DFT results

1. LaAgOSe (space group P4/nmm), (102) surface: r2SCAN meta-GGA ionization potential 4.25 eV
2. Ti$_3$W$_2$SbAs$_9$ (space group C2/m, monoclinic): r2SCAN meta-GGA formation energy -0.42 eV per atom
3. Ta$_{15}$NbW$_{16}$O$_{87}$Te (space group R3m, rhombohedral): r²SCAN+rVV10 volume 15.6 Å³ per atom
4. Li3Ni2Al3O8 (space group C2/m): r²SCAN+U density 4.36 g/cm³, energy above competing phases 47 meV/atom
5. ZnAl4As2Se4 (space group C222), Be on Al's site: the study of a defect (r²SCAN+rVV10, against HSE06's band edges, with one trapped carrier's self-interaction removed) defect's formation energy in mid-gap, under the growth that favours it 0.62 eV
6. ReTeSe (space group P$\bar{1}$, triclinic): r²SCAN+rVV10 volume 23.4 Å³ per atom
7. ZnNi$_9$O$_4$(OH)$_8$F$_4$ (space group P2/m, monoclinic): r²SCAN+U (remark: the magnetic order is undecided) net magnetic moment 0.18 μB per atom
8. (011) Co$_6$GeSi surface (space group Pmmn, orthorhombic): r2SCAN meta-GGA surface energy 2.06 J/m²
9. titanium carbide (Ti$_3$C) (space group P$\bar{3}$m1, trigonal): DFT (PBEsol) density 4.65 g/cm³, energy above competing phases 52 meV/atom, states at Fermi level 0.61 per eV per atom
10. CuAu2TaTe4 (space group P-42m): HSE06 with spin-orbit coupling calculated band gap 1.33 eV
11. indium gallium arsenide (InGaAs$_2$) (space group Pna2$_1$, orthorhombic): r2SCAN meta-GGA bulk modulus 64 GPa
12. LiBaSb (space group P63/mmc): r²SCAN+rVV10 shear modulus 26 GPa, Young's modulus 62 GPa
13. iron chromium nitride (FeCr$_7$N$_8$) (space group P2/m, monoclinic): r2SCAN meta-GGA bulk modulus 261 GPa
14. (112) Sr$_3$PtBO$_2$N surface (space group P4/nmm, tetragonal): r²SCAN+rVV10 work function 2.33 eV
15. RbYSiS4 (space group P21): an estimate of Ce³⁺'s light (PBEsol ΔSCF and a learned potential's force constants, scaled to measurement) estimated energy of Ce³⁺'s 5d-4f emission 2.64 eV
16. LuSbSe3 (space group C2/c): r²SCAN+rVV10 volume 29.1 Å³ per atom
17. Rh7PdZn6Te (space group P4mm): r2SCAN meta-GGA density 10.35 g/cm³, cohesive energy 3.95 eV/atom, states at Fermi level 0.408 per eV per atom
18. YZnAsO (space group R$\bar{3}$m, rhombohedral): HSE06 hybrid DFT calculated least direct gap 1.59 eV, calculated band gap with spin-orbit coupling 1.41 eV [lab value: YZnAsO (P4/nmm): band gap = 1.9 eV (optical)]
19. MoGa6Al7Sb6As7Cl (space group R3): r²SCAN+rVV10 formation energy -0.22 eV per atom
20. YNi$_3$ intermetallic (space group P$\bar{4}$m2, tetragonal): r2SCAN meta-GGA net magnetic moment 0.15 μB per atom [lab value: YNi3 (R-3m): saturation moment per atom = 0.04 μB]
21. (100) NaTlCu$_{12}$Al$_{16}$Th$_2$O$_{48}$ surface (space group F23, cubic): r2SCAN meta-GGA (remark: may be polar) surface energy 1.84 J/m²
22. Be$_4$Sb$_2$Te$_3$ (space group P$\bar{4}$m2, tetragonal): r2SCAN meta-GGA density 4.95 g/cm³, energy above competing phases 47 meV/atom, cohesive energy 3.28 eV/atom
23. (001) Ra$_2$Ba$_2$O(O$_2$)$_3$ surface (space group P4/nmm, tetragonal): HSE06, as a correction to r²SCAN (remark: about 0.6 eV less on a face of like energy) ionisation energy by HSE06 at the most stable face 4.27 eV, electron affinity by HSE06 1.09 eV
24. Nb$_6$Si$_2$O$_{11}$ (space group R$\bar{3}$m, rhombohedral): r2SCAN meta-GGA shear modulus 74 GPa, Young's modulus 190 GPa
25. LiInSiO$_4$ olivine: HSE06 hybrid DFT calculated band gap 5.10 eV
26. Cs$_2$C$_2$O$_4$ (space group Pbam, orthorhombic): r2SCAN meta-GGA hole self-trapping energy 1.28 eV, depth of the self-trapped hole's level 3.16 eV
27. Ba$_4$La$_{12}$Ni$_{16}$Sn$_{29}$Sb$_3$ (space group Cmm2, orthorhombic): r2SCAN meta-GGA formation energy -0.67 eV per atom
28. K$_3$Na$_2$Au$_3$Hf$_4$O$_{12}$ (space group C2/m, monoclinic): r2SCAN meta-GGA formation energy -2.46 eV per atom
29. mercury zinc titanium nitride (HgZnTi$_5$N$_4$) (space group P3m1, trigonal): r2SCAN meta-GGA shear modulus 110 GPa, Young's modulus 277 GPa
30. Zr$_2$TiGeO$_8$ (space group I$\bar{4}$, tetragonal): r2SCAN meta-GGA net magnetic moment 0.00 μB per atom
31. LaSc3Se6 (space group P21/m), neutral Sc vacancy, Sc-rich: r2SCAN meta-GGA formation energy 6.40 eV
32. (110) LiMgBeAlTe$_4$ surface (space group I$\bar{4}$, tetragonal), against: water: band alignment (HSE06, as a correction to r²SCAN+rVV10) (remark: from the mean of two faces 0.3 eV apart; about 0.5 eV less on a face of like energy) margin for making oxygen at pH 7 by HSE06 0.77 eV, limiting margin for splitting neutral water by HSE06 at the most stable face 0.77 eV